crystal	space group	case	theory	remark	result	experiment
triclinic SbAsO2F2	P1, #1	-	RPA@r2SCAN	doubtful: it includes the strain energy of another functional's geometry	enthalpy of mixing ΔH_mix from the P21 end members AsOF and SbOF -3.249 meV/atom	-
orthorhombic AuZr2B2	Cmmm, #65	-	PBEsol	-	electronic density of states near the Fermi level (within about 0.2 eV) 0.502 states/eV per atom; isotropic shear modulus μ (Hill approximation) 75.64 GPa; VRH Young's modulus 198.3 GPa; Drude plasma energy ħω_p averaged over directions 5.305 eV; ρ × λ (directional average) 10.44 10⁻¹⁶ Ω m²; Poisson's ratio (Voigt–Reuss–Hill average) 0.310	-
tetragonal Rh3TiZr2	P4/mmm, #123	-	HISS	-	calculated bandgap 0.0 eV	-
orthorhombic Ag2AsOF5	Imm2, #44	-	PBEsol	without LO-TO splitting	highest phonon wavenumber at q = 0 (without LO–TO splitting) 763 cm⁻¹	-
tetragonal SnCoAg2S4	I-42m, #121	(100) in-plane biaxial strain of -1.6%	PBEsol+DMFT	-	calculated bandgap 1.0 eV	-
monoclinic LuK3Br6	C2/m, #12	-	r2SCAN	-	Lu-site bond length averaged over the 6 nearest neighbours 2.745 angstrom	-
tetragonal NbHf2As	P4/mmm, #123	-	HSE06	without LO-TO splitting	highest phonon wavenumber at q = 0 (without LO–TO splitting) 214 cm⁻¹	-
Hf2TaC3	I4/mmm	-	PET-OMAD-S (machine-learned potential)	-	V/N 12 A^3/atom	-
AlSiCN	P3m1	-	r2SCAN	-	K_0 217 GPa	-
NiAs-type BaO	-	-	evGW0@PBEsol	-	calculated bandgap 3.8 eV	BaO (Fm-3m): band gap 4.2 eV (single crystal)
tetragonal Pb5S3Te2	I-4m2, #119	-	r2SCAN	-	mass density 6.390 g/cm3; mean nearest-neighbour distance 2.938 angstrom; lattice parameter a 5.353 angstrom; c-axis length 25.17 angstrom; Pb-site bond length averaged over the 4 nearest neighbours 2.972 angstrom	-
tetragonal AgPdY2	P4/mmm, #123	under biaxial strain of +2% in the (110) plane, other dimensions fixed	PBEsol	-	electronic density of states near the Fermi level (within about 0.2 eV) 0.788 states/eV per atom; average in-plane stress (tensile positive) 3.389 GPa	-
orthorhombic BiInS3	Pnma, #62	-	r2SCAN+D3(BJ)-ATM	-	calculated bandgap 1.8 eV	BiInS3 (Pnma): band gap 1.3 eV (film, 500 nm, optical absorption)
orthorhombic V4CoTiHf2Ge4	Amm2, #38	-	r2SCAN	-	mass density 8.534 g/cm3; mean nearest-neighbour distance 2.586 angstrom; lattice parameter a 5.150 angstrom; lattice parameter b 5.152 angstrom; c-axis length 14.05 angstrom; average nearest-neighbor distance around Ti (CN = 5) 2.657 angstrom	-
hexagonal SiC	P-6m2, #187	-	TPSS	-	electronic density of states near the Fermi level (within about 0.2 eV) 0.278 states/eV per atom; mean Fermi velocity ⟨v_F⟩ 10.89 10⁵ m/s	-
orthorhombic ZnBeTe2	Pmn21, #31	+2.4% strain along the [001] axis, no transverse cell relaxation	r2SCAN	-	mean nearest-neighbour distance 2.512 angstrom; smallest first-neighbour distance of beryllium 2.464 angstrom; longest Be bond length in the first coordination shell 2.516 angstrom	-